Simulation summary

monoclinic copper germanium sulphide; HSE06+D3; elastic constant C33: 150 GPa; elastic constant C44: 30.9 GPa; elastic constant C66: 40.0 GPa
CeAl2 (Fd-3m); revPBE; elastic constant C33: 148 GPa; elastic constant C44: 43.0 GPa; elastic constant C66: 43.0 GPa
AlB2-type MgB2 (P6/mmm); vdW-DF2; elastic constant C33: 263 GPa; elastic constant C44: 55.6 GPa; elastic constant C66: 177 GPa
rock-salt RbBr (Fm-3m); B3LYP; elastic constant C33: 26.2 GPa; elastic constant C44: 4.5 GPa; elastic constant C66: 4.5 GPa; vs lab value: C44 = 3.8 GPa (cubic, single crystal, 300 K)
HoVO4 (I41/amd); revPBE+D3; elastic constant C33: 300 GPa; elastic constant C44: 45.9 GPa; elastic constant C66: 17.4 GPa; vs lab value: C33 = 310.5 GPa, C44 = 48.5 GPa, C66 = 16.07 GPa
orthorhombic stannous selenide (Pnma); r2SCAN; elastic constant C33: 27.4 GPa; elastic constant C44: 29.2 GPa; elastic constant C66: 15.5 GPa
jacobsite (manganous ferrite); B3LYP; elastic constant C33: 224 GPa; elastic constant C44: 88.7 GPa; elastic constant C66: 88.7 GPa
chalcopyrite zinc germanium diarsenide; vdW-DF3-opt2; elastic constant C33: 96.3 GPa; elastic constant C44: 49.7 GPa; elastic constant C66: 48.8 GPa
alpha-CsCl (Pm-3m); PBE; elastic constant C33: 32.4 GPa; elastic constant C44: 4.9 GPa; elastic constant C66: 4.9 GPa; vs lab value: C44 = 8 GPa (single crystal, 293 K, ultrasonic)
rock-salt HfN (Fm-3m); HSEsol; elastic constant C33: 662 GPa; elastic constant C44: 135 GPa; elastic constant C66: 135 GPa; vs lab value: C44 = 150 GPa (rock salt)
cubic strontium dichloride; optB88-vdW; elastic constant C33: 74.2 GPa; elastic constant C44: 9.2 GPa; elastic constant C66: 9.2 GPa; vs lab value: C44 = 9.72 GPa (195 K, ultrasonic pulse echo)
dicalcium cuprate (Ca$_{2}$CuO$_{3}$) (Immm); SCAN; elastic constant C33: 284 GPa; elastic constant C44: 114 GPa; elastic constant C66: 42.9 GPa